Simulation summary

Q: What does SevenNet-0 (machine-learned potential) give for TaRuSi [Ima2] (-1% biaxial strain in the (001) plane)?
A: The mean atomic volume is 14.7 Å^3/atom.

Q: What does PET-MAD-S 1.6 (machine-learned potential) give for InAlNSb [#8] (remark: without LO-TO splitting)?
A: The highest-frequency Γ mode without LO–TO splitting is 726 cm^-1.

Q: What does MACE-MPA-0 (machine-learned potential) give for a 2D form of Pd$_5$AlI$_2$ (+0.75% uniaxial strain in its plane, at right angles to a shortest lattice vector) (remark: without LO-TO splitting)?
A: The highest-frequency Γ mode without LO–TO splitting is 245 cm^-1.

Task: estimate the WC result for IrRhCo$_2$ [#8] (-2% uniaxial strain along [010]).
Answer: average DOS within approximately ±0.2 eV of the Fermi level 1.443 states/eV per atom, mean Fermi speed 3.089 10⁵ m/s, spin polarisation of the electronic states near the Fermi level -0.20 % and maximum spin magnetic moment on a single atom 1.105 Bohr magnetons

Q: What does SCAN give for Ta$_2$NbVO$_{10}$ [#6]?
A: The calculated min. direct gap is 1.925 eV.

Task: estimate the SevenNet-l3i5+D3(BJ) (machine-learned potential) result for ScInAlN3 [Imm2] (remark: without LO-TO splitting).
Answer: highest-frequency Γ mode without LO–TO splitting 604 cm^-1

Task: estimate the PBEsol result for NbFe$_2$Al [#225] (on the lattice of VFe2Al).
Answer: maximum spin magnetic moment on a single atom 0.000 Bohr magnetons

Q: What does r²SCAN give for CdZnS$_2$ [#156]?
A: The mean atomic volume is 22.4 Å^3/atom.

As measured, unstrained Ta2O5 (α, tetragonal) has a density of 8.53 g/cm³ (X-ray).
Task: estimate the PBE result for tantala (Ta$_2$O$_5$) [#25] (-1.5% uniaxial strain along [100]).
Answer: a-axis lattice constant 3.808 Å, cell length b 7.404 Å, c-axis length 6.259 Å, crystallographic density D$_x$ 8.315 g cm⁻³, avg. NN distance r$_{NN}$ 1.935 Å and minimum distance from O to its nearest neighbors 1.918 Å

Q: What does EAM (force field) give for CoAg [#187] (-3% uniaxial strain along [11-20])?
A: The mean atomic volume is 14.1 Å^3/atom.

In the lab, Fe0.5Ni0.5 (alloy, Fm-3m) shows an ordered moment of 2.6 μB (for Fe, neutron diffraction and magnetometry).
Task: estimate the PBE result for FeNi [#166].
Answer: average DOS within approximately ±0.2 eV of the Fermi level 0.870 states/eV per atom, mean Fermi speed 3.572 10⁵ m/s, spin polarisation of the electronic states near the Fermi level -52.04 % and maximum spin magnetic moment on a single atom 2.461 Bohr magnetons

Q: What does PBEsol give for HfNb3N4 [Pm-3m]?
A: The bulk modulus B$_0$ is 320 GPa.

Q: What does AM05 give for Sb$_2$V$_2$P$_3$Cl$_3$ [#25] (at 1.5 GPa)?
A: The magnetization M is 0.36 μB per atom.

In experiments on NbP (I41md), the bulk modulus is 207 GPa (synchrotron XRD in a diamond anvil cell).
Task: estimate the PBE result for niobium phosphide (NbP) [#194].
Answer: bulk modulus B$_0$ 185 GPa

Experiment gives unstrained Na2WO4 (Fd-3m) a volume of 13.59 Å³/atom (298 K, diffraction).
Q: What does PBE give for Na2WO4 [Fd-3m] (+0.8% biaxial strain in the (001) plane)?
A: The mean atomic volume is 14.3 Å^3/atom.

Task: estimate the HSE06@PBE result for NaLiBi$_2$O$_6$ [#146] (on the lattice of NaLiNb2O6).
Answer: calculated energy gap 1.85 eV

Task: estimate the PBEsol result for manganese(II) telluride (MnTe) [#36].
Answer: magnetization M 0.00 μB per atom

Task: estimate the r²SCAN result for MgZn [#221].
Answer: mean atomic volume 17.3 Å^3/atom

Task: estimate the PBEsol result for strontium sulfite (SrSO$_3$) [#11].
Answer: wavenumber of the lowest-lying optical phonon at the Brillouin zone centre (negative if imaginary) 96.18 cm^-1, mean clamped-ion dielectric constant 3.211 and isotropically averaged refractive index n(λ → ∞) 1.792

Task: estimate the PET-OMAD-S (machine-learned potential) result for TaWC$_2$ [#123].
Answer: wavenumber of the lowest-lying optical phonon at the Brillouin zone centre (negative if imaginary) -96.12 cm^-1

Q: What does PBEsol give for scandia (Sc$_2$O$_3$) [#160] (-2.4% uniaxial strain along [11-20]) (remark: doubtful)?
A: The electron band mass is 0.86 m_0.

Q: What does PBE give for In3ScN4 [P-43m] (remark: doubtful)?
A: The static dielectric constant is 13.3.

Task: estimate the PBEsol result for SrSnTi2O6 [P4/mmm] (on the lattice of SrSnZr2O6).
Answer: avg. NN distance r$_{NN}$ 2.230 Å and average distance from the Ti site to its 6 nearest neighbors 2.061 Å

Task: estimate the AM05 result for Cu3In2AlO6 [C2/m] (at 6 GPa).
Answer: electron band mass 0.48 m_0

Task: estimate the MACE-MPA-0 (machine-learned potential) result for MoMn$_3$Ge$_4$ [#146].
Answer: mean atomic volume 14.2 Å^3/atom

Q: What does PET-OMat-S (machine-learned potential) give for Ga6AlP3As4 [R3m]?
A: The mean atomic volume is 22.5 Å^3/atom.

Q: What does PBE+D4 give for a 2D form of Bi$_4$O$_3$Te$_3$?
A: The valence band maximum below the vacuum level is 5.17 eV.

Q: What does PBEsol give for Pt2GeSi [Pmn21]?
A: The average DOS within approximately ±0.2 eV of the Fermi level is 0.234 states/eV per atom.

Task: estimate the PBEsol result for MnCoPt$_4$Al$_2$ [#166] (at 5 GPa).
Answer: mean atomic volume 13.6 Å^3/atom

Task: estimate the PW91 result for HfZrSiO$_6$ [#156].
Answer: mean atomic volume 10.1 Å^3/atom

Q: What does PBE give for Au$_2$Cu$_2$In$_3$Sn [#25]?
A: The mean atomic volume is 20.4 Å^3/atom.

Task: estimate the r²SCAN result for shandite-type Ni$_3$Sn$_2$S$_2$.
Answer: average DOS within approximately ±0.2 eV of the Fermi level 0.438 states/eV per atom